DFT results

| compound | symmetry | case | theory | remark | highest optical phonon frequency at Γ [cm^-1] | lab value |
|---|---|---|---|---|---|---|
| Xe | Pm-3n | - | r2SCAN+D3(BJ) | without LO-TO splitting | 62 | - |
| RbKS₅ | Cm | - | r²SCAN | without LO-TO splitting | 496 | - |
| AgBi3S6 | P-1 | - | r²SCAN | without LO-TO splitting | 325 | - |
| Hg₂Mg₂Se₃Te | P-4m2 | - | LDA | without LO-TO splitting | 292 | - |
| Hf2B3C | Imm2 | - | GGA-PBEsol | without LO-TO splitting | 853 | - |
| Ti2NbPd | Fm-3m | - | HSE | without LO-TO splitting | 233 | - |
| CuC₂N₃ | Cmcm | - | HSE06+D3 | without LO-TO splitting | 2495 | highest zone-centre phonon = 2294 cm⁻¹ (powder, Raman and infrared spectroscopy) |
| SrBaCu₂As₂ | P-3m1 | - | HSE | without LO-TO splitting | 183 | - |
| Zr₃Cu₂NiGa₃ | P-62m | - | GGA-PBEsol | without LO-TO splitting | 245 | - |
| Ni₄SnSiO₈ | F-43m | at a pressure of 8 GPa | HSE | without LO-TO splitting | 828 | - |
| TlIO₃ | R3m | - | GGA-PBEsol | without LO-TO splitting | 691 | - |
| Cs₃AgTe | P6₃/m | under uniaxial strain of -1.5% in the [0001] direction | GGA-PBEsol | without LO-TO splitting | 173 | - |
| In₄Ga₃P₂As₅ | R3m | - | GGA-PBEsol | without LO-TO splitting | 323 | - |
| H₅NCl₂ | Imm2 | - | PET-OMat-S+D3(BJ) (machine-learned potential) | without LO-TO splitting | 3174 | - |
| Fr2MoOBr5 | I4mm | - | HSE | without LO-TO splitting | 1022 | - |
| HfMo₂TiN₂ | Pm | - | SevenNet-l3i5 (machine-learned potential) | without LO-TO splitting | 533 | - |